Computed values

BaIr2GaGe (barium iridium gallium germanide) (P4/nmm) by r²SCAN → shortest Ir–Ge distance 2.50 Å, shortest Ir–Ga distance 2.56 Å, shortest Ba–Ir distance 3.30 Å
TlNdMgCl6 (thallium neodymium magnesium chloride) (P-31c) by r2SCAN+rVV10 → electron band mass 2.00 m_0
Rb2CoVS4 (rubidium cobalt vanadium sulfide) (Fddd) by r2SCAN+rVV10 shifted to the HSE06 gap → n(0) 2.32, optical dielectric constant 5.39, index of refraction at 589 nm 2.24, Δn(λ → ∞) 0.569, birefringence at a wavelength of 589 nm 0.111, energy at which direct absorption first reaches 1 per micrometre 1.75 eV
Fe-Rh compound Fe3Rh (P4/mmm) by r²SCAN → Re(ε) at 633 nm 4.1, optical dielectric constant (imaginary part, 633 nm) 24
C4H18Ca2Cl4O8 (P2_1/c) by r2SCAN+rVV10 → volume per atom 10.5 Å3/atom [lab value: volume = 10.97 Å³/atom (293 K, diffraction)]
Bi2RuO6 (bismuth ruthenium oxide) (P4_2/mnm) by HSE06 → theoretical energy gap 0.00 eV
TlMn2S4 (thallium manganese sulfide) (P2/m) by r²SCAN → shortest Mn–S distance 2.37 Å, shortest Tl–S distance 3.17 Å
FrTlCuF6 (Imma) by r²SCAN → energy above the convex hull 0.0 meV/atom, density 6.23 g cm⁻³, DFT+SOC formation energy -2.183 eV atom⁻¹
AgP10 (P-1) by r2SCAN+rVV10 → elastic stiffness C44 34.4 GPa, elastic stiffness C55 7.2 GPa, elastic stiffness C66 10.2 GPa, elastic stiffness C14 0.9 GPa, elastic stiffness C15 -0.8 GPa, elastic stiffness C16 -2.7 GPa
Sr-Ca-Zn compound SrCa2Zn4 (Immm) by r²SCAN → theoretical energy gap 0.00 eV
Pb2MnSbO8 (C2/m), Sb-121 Mossbauer data by r²SCAN → Sb isomer shift δ (vs. InSb) 7.79 mm/s, nuclear quadrupole coupling constant of antimony 4.38 mm/s, main component Vzz of the EFG tensor at Sb -9.99 ×10²¹ V/m², η of the EFG at Sb 0.92
Cs2LiCo(CN)6 (Fm-3m) by r²SCAN → main component Vzz of the EFG tensor at Cs 0.00 ×10²¹ V/m², main component Vzz of the EFG tensor at Li 0.00 ×10²¹ V/m², main component Vzz of the EFG tensor at Co 0.00 ×10²¹ V/m², main component Vzz of the EFG tensor at C -5.37 ×10²¹ V/m², η of the EFG at C 0.00, main component Vzz of the EFG tensor at N -7.80 ×10²¹ V/m²